Calculated properties

When Cr2AlNbSe6 (R3) (+0.75% biaxial strain in the (0001) plane) is calculated with GGA-PBE, the magnetization M is 0.41 μB/atom.

We ran GGA-PBEsol on MnK₂S₂ (Ibam) ([100] axis strained uniaxially by -1.6%) and found that its magnetization M is 1.00 μB/atom.

When Al₅GaAs₆ (Pmm2) (-1.5% isotropic strain within the (001) plane) is calculated with GFN1-xTB (tight binding), the V/N is 21.8 Å³ per atom.

We ran GGA-PBE on SnPb₅S₄Se₂ (C2/m) ([010] axis strained uniaxially by -3%) (remark: doubtful: the gap is so narrow that the bands may be crossed or inverted) and found that its calculated bandgap energy is 0.03 eV.

We ran PET-OMAD-S (machine-learned potential) on nickel titanium (TiNi) (R3̄m) (under an applied pressure of 9 GPa) and found that its enthalpy difference with respect to the CsCl-type structure is 232.0 meV atom⁻¹.

We ran SevenNet-l3i5 (machine-learned potential) on Li3Cr2Zn3 (P4mm) (+1.5% biaxial strain in the (001) plane) (remark: doubtful: it relaxed to a cell whose proportions differ from the given one's by over 8%) and found that its ΔE vs. the undeformed cell is 1.040 meV atom⁻¹ and its mean in-plane stress σ∥ (positive = tensile) is 0.688 GPa.

We ran GGA-PBEsol on rubidium cadmium bromide (RbCdBr₃) (Pm3̄m) and found that its V/N is 32.4 Å³ per atom.

We ran WC on AlCu₂Co₂ (Imm2) and found that its DOS near EF (about ±0.2 eV) is 0.660 states/eV per atom, its spin polarization near EF is -38.46 % and its largest local spin magnetic moment μ_spin is 1.510 μ_B.

When B2 HfCo (Pm3̄m) is calculated with vdW-DF (remark: not the ground state; doubtful: the cell isn't fully relaxed), the V/N is 16.1 Å³ per atom. When it is measured, the volume is 15.84 Å³/atom (diffraction).

When ZnBaSe₂ (P3m1) (under an applied pressure of 1.5 GPa) is calculated with HSE06@PBE, the calculated bandgap energy is 1.38 eV.

When W₂LiO₄ (Fd3̄m) is calculated with DFT-LDA, the DOS near EF (about ±0.4 eV) is 0.393 states/eV per atom.

We ran GGA-PBE on Nb₂TiZr₃N₆ (Pm) ([100] axis strained uniaxially by +3%) and found that its lattice parameter a is 5.662 Å, its b lattice parameter is 3.146 Å, its unit-cell parameter c is 7.715 Å, its calculated density is 7.145 g/cc, its mean NN distance is 2.210 Å and its smallest first-neighbour distance of nitrogen is 2.156 Å.

We ran GGA-PBEsol on lanthanum scandate (LaScO₃) (C2/m) (-1% isotropic strain within the (100) plane) and found that its directional harmonic mean hole mass ⟨1/mh*⟩⁻¹ is 1.586 m0, its ΔE vs. the undeformed cell is 2.140 meV atom⁻¹ and its mean in-plane stress σ∥ (positive = tensile) is -2.095 GPa.

We ran SevenNet-l3i5 (machine-learned potential) on lanthanum orthoferrite (LaFeO₃) (Imma) and found that its V/N is 12.5 Å³ per atom. When LaFeO3 (Pnma) is measured, the volume is 12.10 Å³/atom (50 K, diffraction).

We ran GGA-PBEsol on HgPb₂S₂Te (P3m1) and found that its V/N is 30.0 Å³ per atom.

We ran GGA-PBEsol on Zn₄Se₂STe (Pm) (+0.75% isotropic strain within the (010) plane) and found that its longest S bond length in the first coordination shell is 2.400 Å and its lattice strain perpendicular to the (010) planes is -0.544 %.

We ran GFN1-xTB (tight binding) on SnSi3 (P3m1) (on the lattice of GeSi3) (remark: without LO-TO splitting) and found that its top zone-centre optical mode is 502 1/cm.

We ran GGA-PBEsol on tantalum digermanide (TaGe₂) (I4/mmm) (+3% [100] uniaxial strain, lateral dimensions fixed) and found that its DOS near EF (about ±0.2 eV) is 0.279 states/eV per atom, its ⟨vF⟩ is 7.830 10⁵ m/s, its ΔE vs. the undeformed cell is 11.16 meV atom⁻¹ and its σ (uniaxial, tension positive) is 7.329 GPa.

We ran GGA-PBE on Zn₅MgO₆ (R3) ((0001) biaxial strain, ε∥ = +2%, ε⊥ = 0) and found that its directional harmonic mean hole mass ⟨1/mh*⟩⁻¹ is 0.547 m0, its ΔE vs. the undeformed cell is 8.270 meV atom⁻¹ and its mean in-plane stress σ∥ (positive = tensile) is 5.405 GPa.

We ran DFT-LDA on Ti₃PbBa₂O₉ (P4/mmm) (remark: doubtful) and found that its electron band mass is 0.62 m0.

We ran DFT-LDA on GaB₂As₂Sb (P3m1) (remark: without LO-TO splitting) and found that its top zone-centre optical mode is 644 1/cm.

When ThB6 (Pm-3m) (-1.6% biaxial strain in the (001) plane) is calculated with GGA-PBEsol, the DOS near EF (about ±0.2 eV) is 0.215 states/eV per atom, the ΔE vs. the undeformed cell is 9.126 meV atom⁻¹ and the mean in-plane stress σ∥ (positive = tensile) is -9.754 GPa.

We ran GGA-PBEsol on silver chromium disulfide (AgCrS₂) (R3m) and found that its V/N is 17.4 Å³ per atom. As measured, it has a volume of 18.11 Å³/atom (diffraction).

When gallium antimonide (GaSb) (Pa3̄) (under an applied pressure of 2 GPa) is calculated with PET-MAD-S 1.6 (machine-learned potential), the V/N is 25.6 Å³ per atom.